Calculated properties

lead hafnium oxide (#38) by PBEsol → V/N 14.1 A^3/atom; vs observed: PbHfO3 (Pbam): volume 14.10 Å³/atom (100 K, diffraction)
ordered NaTa0.5Nb0.5S3 (#146) by PBE → V/N 21.9 A^3/atom
ordered CdSe0.25S0.5Te0.25 (#6) by PBE → V/N 29.3 A^3/atom
NiPt7GeSi7 (#6) by r2SCAN → V/N 14.9 A^3/atom
SnSiGe2 (P-4m2) by r2SCAN → V/N 24.8 A^3/atom
ZnIn3Se3S (Pm-3m) by LDA → V/N 21.7 A^3/atom
disilicon carbide (#20) by PET-MAD-S 1.6 (machine-learned potential) → V/N 12.3 A^3/atom
GaAlP2 (Pmc21) by GFN1-xTB (tight binding) → V/N 21.9 A^3/atom
TiNbC2 (#123) by r2SCAN → V/N 10.7 A^3/atom
In4TeSeS2 (Cm) by rev-vdW-DF2 → V/N 30.1 A^3/atom
TaAl (#187) by EAM (force field) (remark: doubtful: it relaxed to a cell whose proportions differ from the given one's by over 8%) → V/N 17.6 A^3/atom
selenium monosulfide (#3) by PBE+D3(BJ) (remark: doubtful) → V/N 24.1 A^3/atom
ordered LuScAs0.5P1.5 (#139) by PBE → V/N 20.5 A^3/atom
CaAu2Si2 (Fmmm) by PET-MAD-S 1.6 (machine-learned potential) → V/N 19.0 A^3/atom; vs observed: CaAu2Si2 (I4/mmm): volume 18.70 Å³/atom (diffraction)
dinickel boride (#140) by PBE → V/N 8.8 A^3/atom; vs observed: volume 8.82 Å³/atom (diffraction)
niobium monophosphide (#109) by r2SCAN → V/N 15.9 A^3/atom